Compound & Symmetry & System & Theory & Remark & Result & lab value \\
\hline
cubic Eu2HfZrO6 & Fm-3m & - & PBE+U & - & maximum local spin moment 6.740 Bohr magnetons & - \\
TiBr3 & - & nanosheet & r2SCAN meta-GGA & - & maximum local spin moment 0.900 Bohr magnetons & - \\
trigonal Sr3NiNb2O9 & P-3m1 & - & PBE+U & - & maximum local spin moment 1.790 Bohr magnetons & - \\
tetragonal Sr2CaRu3O9 & P4/mmm & - & r2SCAN meta-GGA & doubtful & maximum local spin moment 1.149 Bohr magnetons & - \\
LaFe9Si4 & I4/mcm & - & GGA-PBE & - & maximum local spin moment 1.710 Bohr magnetons & - \\
rhombohedral BiFeO3 & R3m & at 12 GPa & GGA-PBEsol & doubtful & maximum local spin moment 2.210 Bohr magnetons & BiFeO3 (R3c) at ambient pressure: ordered moment 3.8 μB (for Fe, approximate) \\
Y8Co5C12 & C2/m & - & GGA-PBE & - & maximum local spin moment 0.000 Bohr magnetons & - \\
cubic Lu2CoTiO6 & Fm-3m & - & HSE06 hybrid DFT & doubtful: the run may have ended in a false, metastable or unconverged electronic or spin state & maximum local spin moment 0.828 Bohr magnetons & - \\
MnBr2 & - & nanosheet & LDA (VWN) & - & maximum local spin moment 4.445 Bohr magnetons & - \\
NiI2 & - & nanosheet & HSE06 hybrid DFT & not the ground state & maximum local spin moment 1.463 Bohr magnetons & - \\
tetragonal Sr2NiWO6 & I4/m & - & BLYP & - & maximum local spin moment 1.555 Bohr magnetons & ordered moment 1.9 μB (for Ni, give or take 0.2, at 1.5 K, by neutron diffraction, on a powder) \\
rhombohedral CeO & R3m & at 9 GPa & GGA-PBEsol & not the ground state & maximum local spin moment 0.529 Bohr magnetons & - \\
rhombohedral MnZnTe2 & R3m & - & r2SCAN meta-GGA & not the ground state & maximum local spin moment 4.320 Bohr magnetons & - \\
monoclinic La4NiO7 & C2/m & - & PBE+U & - & maximum local spin moment 1.710 Bohr magnetons & - \\
rhombohedral Mn2ZrTiO6 & R3 & - & GGA-PBEsol & - & maximum local spin moment 3.970 Bohr magnetons & - \\
NaTi2Mn6O13 & R-3 & - & r2SCAN meta-GGA & - & maximum local spin moment 3.940 Bohr magnetons & - \\
monoclinic HfCu3O4 & P2/m & at 1.5 GPa & r2SCAN meta-GGA & - & maximum local spin moment 0.605 Bohr magnetons & - \\
orthorhombic Ni3B2MnO8 & Pmc21 & - & r2SCAN meta-GGA & - & maximum local spin moment 3.230 Bohr magnetons & - \\
Cs2MnS2 & Ibam & - & r2SCAN meta-GGA & not the ground state & maximum local spin moment 4.226 Bohr magnetons & - \\
orthorhombic RbFeRhF6 & Imma & - & r2SCAN meta-GGA & - & maximum local spin moment 3.790 Bohr magnetons & - \\
orthorhombic Sc3FeSi2 & Pnma & - & GGA-PBE & - & maximum local spin moment 0.000 Bohr magnetons & - \\
monoclinic BiMnS3 & C2/m & +0.75% biaxial strain in the (010) plane & rev-vdW-DF2 & - & maximum local spin moment 2.581 Bohr magnetons; total energy per atom referenced to zero strain 0.296 meV/atom; half-trace of the in-plane stress tensor (compression negative) 0.393 GPa & - \\
tetragonal CoF2 & P42/mnm & -3% biaxial strain in the (001) plane & PBE+U & - & maximum local spin moment 2.681 Bohr magnetons & unstrained CoF2 (rutile, P42/mnm): ordered moment 2.57 μB (powder, for Co, neutron diffraction) \\
Ta4FeGe3 & I4/mcm & - & GGA-PBE & - & maximum local spin moment 2.400 Bohr magnetons & - \\